First-principles data

OFR2 gives trigonal AlGaScN$_3$ (P3m1) (under uniaxial strain of +0.5% in the [1-100] direction) a calculated E$_g$ (direct) of 2.146 eV.

HSE06 hybrid DFT gives tetragonal HfTa$_2$C$_2$Si (I4mm) a bulk elastic modulus of 199 GPa.

GGA-PBEsol gives tetragonal Pt$_2$WMg (P4/mmm) a lowest Γ-point phonon frequency excluding acoustic modes (imaginary reported as negative) of 95.83 cm-1, a phonon-limited in-plane resistivity ρ$_{ab}$ at 300 K of 12.48 μΩ cm, a 300 K lattice-scattering resistivity along c of 15.37 μΩ cm, a total EPC strength λ of 0.367 and an electron mean free path at 300 K of 9.421 nm.

DFT-LDA gives Sr2AuSb (Fm-3m) a calculated E$_{gap}$ of 0.4 eV.

rev-vdW-DF2 gives GeSiC2 (P-6m2) a V/N of 15 Å^3/atom.

r²SCAN+SOC gives monoclinic InTl$_4$Br$_3$I$_2$ (C2/m) an E$_{form}$ of -0.9 eV atom⁻¹.

GGA-PBEsol gives tetragonal AgSr$_2$LiO$_4$ (P4/mmm) an E$_{form}$ of -1.9 eV atom⁻¹.

GGA-PBEsol predicts that Li2MgCdBiSb (Pmm2) has a bulk elastic modulus of 38 GPa.

r²SCAN+D3(BJ)-ATM gives monoclinic BaCF (C2/m) a static dielectric constant of 8.

In the lab, unstrained Au3Fe (alloy, Fm-3m) shows a saturation moment per atom of 0.725 μB. r²SCAN-L predicts that orthorhombic Au$_3$Fe (Pmmn) (at the lattice parameters of TaAu$_3$) has a magnetic moment of 0.8 μB/atom.

r²SCAN+rVV10 predicts that TaCo2Al (P4/mmm) has a V/N of 12 Å^3/atom.

LDA (VWN) predicts that monoclinic Cu$_3$Rh$_2$IrMg$_6$ (C2/m) (P = 3 GPa) has a density of states within about 0.4 eV of the Fermi energy of 0.332 states/eV per atom.